DFT results

cubic perovskite SrLiF3 was studied in r²SCAN+rVV10, where its formation energy equals -3.8 eV per atom.
Within DFT-PBEsol, LiMoO3 [R3c] (wavelength: 633, thickness: 10) is found to have a contrast of the reflectance between polarisations at 633 nm of 45 points and a redness a* less yellowness b* of 50.
Within r²SCAN+rVV10, orthorhombic BeCuF4 [Pnma, no. 62] is found to have a formation energy of -2.6 eV per atom.
monoclinic NiNa2O3 [C2/m, no. 12] was studied in r²SCAN+U, where its formation energy equals -1.3 eV per atom.
Within r²SCAN+rVV10, at 0 K, by one route, monoclinic WOSCl [C2, no. 5] is found to have a spontaneous polarisation of 25.5 μC/cm².
MgPt2Sn2 [P-4m2] was studied in DFT-PBEsol, where its volume equals 23 Å³ per atom.
Within DFT-r2SCAN, rhombohedral Fe3Ti2Sb2 [R3m, no. 160] is found to have a density of 7.89 g/cm³, an energy above competing phases of 101 meV/atom, a cohesive energy of 4.29 eV/atom and a states at Fermi level of 0.20 per eV per atom.
tetragonal InBa3S4Cl [I4/mcm, no. 140] was studied in r²SCAN+rVV10, where its density equals 4.57 g/cm³, its energy above competing phases equals -22 meV/atom and its cohesive energy equals 4.69 eV/atom.
orthorhombic Cd2CuCsTe3 [Ama2, no. 40] was studied in r²SCAN, of the electrons alone, at long wavelengths, where its birefringence equals 0.050 and its refractive index equals 2.794.
Within DFT-r2SCAN, Ba2HfO4 [I4/mmm] is found to have a volume of 17 Å³ per atom.
Within r²SCAN+rVV10, rhombohedral Ca2AgKCl6 [R3, no. 146] is found to have a volume of 27 Å³ per atom.
tetragonal Pd9SrSb2P3 [P4mm, no. 99] was studied in DFT-r2SCAN, where its volume equals 17 Å³ per atom.
NaPd3Sb2 [P6mm] was studied in DFT-r2SCAN, where its volume equals 21 Å³ per atom.
Measurements on HgAgPS4 (Pc) find a band gap of 2.63 eV (optical band gap). Within DFT-HSE06, monoclinic HgAgPS4 [Pc, no. 7] is found to have a theoretical least direct gap of 2.60 eV.
rhombohedral Cd2LiBrCl4 [R3m, no. 160] was studied in DFT-r2SCAN, where its electronic permittivity equals 3.15.
Experimentally, ZnSiO3 (C2/c) has a volume of 11.05 Å³/atom (diffraction). Within DFT-r2SCAN, ilmenite-type zinc metasilicate [R-3, no. 148] is found to have a volume of 9 Å³ per atom.
Within DFT-r2SCAN, triclinic Mo2Hg2O7 [P-1, no. 2] is found to have a volume of 16 Å³ per atom.
tetragonal PdMo4Nb5 [P4/mmm, no. 123] (wavelength: 633, thickness: 10) was studied in DFT-r2SCAN, where its least plasma energy over polarisations equals 4.60 eV, its reflectance at 633 nm equals 66 %, its plasmonic quality −ε1/ε2 at 633 nm equals 0.34, its lightness L* equals 82, its redness a* equals 3 and its yellowness b* equals 4.
Within DFT-PBEsol, triclinic Zr3Sc2S7 [P-1, no. 2] (wavelength: 633, thickness: 200) is found to have a least plasma energy over polarisations of 3.44 eV, a ratio of the second-greatest to the greatest of the three principal plasma energies of 0.86, a reflectance at 633 nm of 25 %, a plasmonic quality −ε1/ε2 at 633 nm of 0.00, a lightness L* of 54 and a redness a* of 5.
Within DFT-r2SCAN, tetragonal Sn2MgLa [P4/mmm, no. 123] is found to have a formation energy of -0.6 eV per atom.
Ga2Te2Se [Cc] was studied in r²SCAN+rVV10, where its hole mass in the heaviest direction equals 1.57 mₑ, its holes' distance to the next band at their edge equals 0.01 eV, its electrons' least distance to the next band, among the states near their edge equals 0.01 eV and its holes' least distance to the next band, among the states near their edge equals 0.00 eV.
Cs3PdF5 [Pnma] was studied in r²SCAN+rVV10, where its theoretical band gap equals 2.4 eV.
Within DFT-PBE, cubic Sn3YSb4 [Pm-3m, no. 221] is found to have a volume of 30 Å³ per atom.
Within r²SCAN+rVV10, Li2MnZr2Br12 [P-31m] is found to have a formation energy of -1.5 eV per atom.
Within r²SCAN+D4, orthorhombic GaNS2Cl6 [Imm2, no. 44] is found to have a net magnetic moment of 0.0 μB per atom.
Within r²SCAN+rVV10, LiGaH4 [I-42m] is found to have a formation energy of -0.1 eV per atom.
hexagonal Be3Li3SiAs2 [P-6m2, no. 187] was studied in DFT-r2SCAN, where its density equals 2.94 g/cm³, its cohesive energy equals 3.24 eV/atom and its states at Fermi level equals 0.193 per eV per atom.
As measured, WO3 (P21/c) has a smallest direct gap of 3.5 eV (direct optical gap, photoelectrochemical). Within DFT-HSE06, rhombohedral tungsten(VI) oxide [R3, no. 146] is found to have a theoretical least direct gap of 3.47 eV.
Within DFT-PBEsol, Sm3SnC [Pm-3m] is found to have a rise of pressure for each kelvin at fixed volume and 300 K by PBEsol of 1.86 MPa/K and an absolute value of the mean linear thermal expansion at 300 K by PBEsol of 7.7 10⁻⁶/K.
Within RPBE against the same mixture, hexagonal InCu2Y [P6_3/mmc, no. 194] (compare: mixture) is found to have an energy in RPBE above the mixture of its competing phases of 29 meV per atom.
Within DFT-PBEsol, L12 scandium trialuminide [Pm-3m, no. 221] is found to have a phonon-limited resistivity at 300 K along the best direction of 6.39 μΩ cm, a ratio of the highest to the lowest resistivity by direction of 1.00 and a resistivity at 300 K of a square wire 8 nm wide of 26.1 μΩ cm.
Within crystal optics for second-harmonic generation (r²SCAN's bands, shifted to HSE06's gap), orthorhombic TlVO5Se [Pna2_1, no. 33] (wavelength: 1064) is found to have a birefringence at 1064 nm of 0.064 and a shortest phase-matched harmonic of 604 nm.